Computed values

CdZnTe2 (I-42d); r²SCAN; volume 32 Å³ per atom
Ge (P43212); CHGNet 0.3.0 (machine-learned potential) (remark: doubtful: it relaxed to a cell whose proportions differ from the given one's by over 8%); volume 21 Å³ per atom [expt.: volume 20.45 Å³/atom (diffraction)]
Mn3Co3AsP2 (P-62m); PBE; volume 12 Å³ per atom
anti-CdI2-type Ti2O (P-3m1); MACE-MPA-0 (machine-learned potential); volume 12 Å³ per atom
Si3C2 (Cm); MEAM (force field) (remark: doubtful: it relaxed to a cell whose proportions differ from the given one's by over 8%); volume 12 Å³ per atom
AgInBr2 (P-3m1); optB88-vdW; volume 29 Å³ per atom
HgPNI2 (Amm2), 4 GPa; rev-vdW-DF2; volume 26 Å³ per atom
InGaCuO4 (R3m); r²SCAN; volume 12 Å³ per atom
C1b MnPtSb; SevenNet-0 (machine-learned potential); volume 20 Å³ per atom [expt.: volume 19.96 Å³/atom (diffraction)]
W3HfSi5 (Cm); r²SCAN; volume 15 Å³ per atom
tantalum disilicide (I4/mmm); PBEsol; volume 14 Å³ per atom [expt.: TaSi2 (P6422): volume 14.47 Å³/atom (diffraction)]
Mg2SSe (P3m1); PW91; volume 25 Å³ per atom
GaAlNAs (Pmm2); MACE-MPA-0 (machine-learned potential) (remark: doubtful: it relaxed to a cell whose proportions differ from the given one's by over 8%); volume 16 Å³ per atom
RuMoN2 (R-3m), at 6 GPa; LDA; volume 9 Å³ per atom
LaScAl2O6 (I-42m), 1.5 GPa; SevenNet-l3i5+D3(BJ) (machine-learned potential); volume 10 Å³ per atom
InGaP2 (P3m1), uniaxial strain ∥ [0001]: +2%; PBEsol; volume 23 Å³ per atom
Ga2AlAs3 (P3m1); MACE-MPA-0 (machine-learned potential); volume 24 Å³ per atom
BiPO2Se2 (Cmmm); MACE-MPA-0 (machine-learned potential); volume 19 Å³ per atom
WC-type MoN (P-6m2), -1.5% biaxial strain in the (0001) plane; PET-OMat-S (machine-learned potential); volume 10 Å³ per atom [expt.: unstrained MoN (P63mc): volume 10.01 Å³/atom (diffraction)]
Co5Ag6Cu (P3m1); PBE; volume 15 Å³ per atom
hcp titanium, uniaxial strain ∥ [0001]: +2.25%; PBEsol; volume 17 Å³ per atom [expt.: unstrained Ti (P63/mmc): volume 17.66 Å³/atom (diffraction)]
CdZn2O3 (Cm); RPBE; volume 14 Å³ per atom
GeSi6 (R3m); Tersoff (force field); volume 20 Å³ per atom
CaIn2Si2 (P4mm); PW91; volume 28 Å³ per atom
fluorite-type PtIn2; MACE-MPA-0 (machine-learned potential); volume 23 Å³ per atom [expt.: volume 21.48 Å³/atom (diffraction)]
In5GaAs6 (P-4m2), at 1 GPa; r²SCAN; volume 27 Å³ per atom
V6AlP (Pm-3); SevenNet-l3i5 (machine-learned potential); volume 13 Å³ per atom
nickel monoaluminide (Pnma); PBEsol; volume 12 Å³ per atom [expt.: NiAl (Pm-3m): volume 11.96 Å³/atom (diffraction)]
LaY2LuO6 (P3m1), uniaxial strain ∥ [0001]: +4.5%; SevenNet-0+D3(BJ) (machine-learned potential); volume 14 Å³ per atom
GdAg3Al7 (R-3c); PBE+U; volume 19 Å³ per atom
Bi2O2Se (I4/mmm), +1.6% biaxial strain in the (110) plane; RPBE; volume 21 Å³ per atom [expt.: unstrained Bi2O2Se (I4/mmm): volume 18.49 Å³/atom (diffraction)]
SrPbNb2O6 (P4/mmm); optB88-vdW; volume 14 Å³ per atom